Computed values

Ba₁₂CoHf₁₀NbO₃₆ [R3m]; HSE; calculated least direct gap 3.68 eV; calculated band gap with spin-orbit coupling 3.65 eV
Ti2NbO5N [P21/c]; r²SCAN; calculated least direct gap 2.50 eV
HfO₃Sr [P4mm]; PBE0; calculated least direct gap 6.41 eV; density 7.45 g/cm³ [measured: HfO3Sr (Pnma): band gap = 6.1 eV (film, spectroscopic ellipsometry); HfO3Sr (perovskite): density = 7.74 g/cm³ (from unit-cell volume)]
MgGe4Te5 [R-3m]; HSE; calculated least direct gap 0.75 eV
Al₂MgN₄Si [Pmn2₁]; HSE; calculated least direct gap 5.81 eV; density 3.22 g/cm³; energy above competing phases 4 meV/atom
AgNbO3 [Pmc21]; MS2; calculated least direct gap 2.08 eV [measured: AgNbO3 (Pbcm): band gap = 2.8 eV (polycrystal, UV-vis absorption)]
BS [P3̄m1]; HSE; calculated least direct gap 4.30 eV
AuS₂Sc [Pnma]; r²SCANh; calculated least direct gap 2.41 eV; calculated band gap with spin-orbit coupling 2.27 eV; density 6.11 g/cm³; energy above competing phases 64 meV/atom
Ag₃Cu₃GeP₁₂Si₆Sn₃ [R3m]; HSE; calculated least direct gap 0.63 eV; density 4.64 g/cm³
CdGeSe₄Zn [I4̄]; r²SCAN; calculated least direct gap 1.56 eV
Gd₂O₃ [Pnma]; HSE; calculated least direct gap 3.66 eV; calculated band gap with spin-orbit coupling 3.64 eV [measured: Gd2O3 (C2/m): optical gap = 5.1 eV (roughly, at an unstated temperature, by electron energy-loss spectroscopy, on a thinned polycrystal); Gd2O3 (Ia-3): band gap = 5.2 eV]
Li2PdC6 [R-3m]; HSE; calculated least direct gap 4.14 eV; density 2.29 g/cm³; energy above competing phases 928 meV/atom
BeCuO₂ [P4₂/mmc]; r²SCAN+U; calculated least direct gap 1.72 eV
TlFeO3 [Pnma]; r²SCAN+U; calculated least direct gap 1.07 eV
B₁₂BaN₈O₈Sr [C2]; HSE; calculated least direct gap 6.07 eV; density 2.90 g/cm³; energy above competing phases 20 meV/atom
GaAlN2 [Pmc21]; r²SCAN; calculated least direct gap 3.56 eV